DFT results

Crystal & Space group & Case & experimental value & Functional & Remark & Calculated smallest direct gap [eV] \\
\hline
NaYTl$_{2}$Cl$_{6}$ (11-20) & R-3 & 11.3 Å thick & - & HISS & - & 5.178 \\
ordered PbSe$_{0.6}$Te$_{0.4}$ (010) & Immm & 6.3 Å thick & - & HSE & - & 1.441 \\
Hf$_{3}$S$_{3}$Se$_{2}$Te & Cm & free-standing 2D crystal, layer count 1 & - & r2SCAN-L & - & 0.552 \\
Sn$_{2}$ZnO$_{3}$ & Pmmn & free-standing 2D crystal, 2L & - & HSE06+D3 & - & 2.255 \\
bowieite (rhodium sesquisulfide) & - & (010) facet, 8.9 Å thick & bulk Rh2S3 (Pbcn): band gap = 0.8 eV (300 K, thermal activation) & r²SCAN & doubtful: the gap is so narrow that the bands may be crossed or inverted & 0.222 \\
ordered WSe$_{0.5}$Te$_{1.5}$ & P2$_{1}$/m & - & - & evGW0@PBEsol & - & 1.197 \\
dicopper oxide & Cmcm & - & Cu2O (Pn-3m): band gap = 2.17 eV & HSE12s & - & 2.711 \\
Zn$_{5}$S$_{2}$SeTe$_{2}$ (100) & I-4m2 & 8.1 Å thick & - & HISS & - & 2.688 \\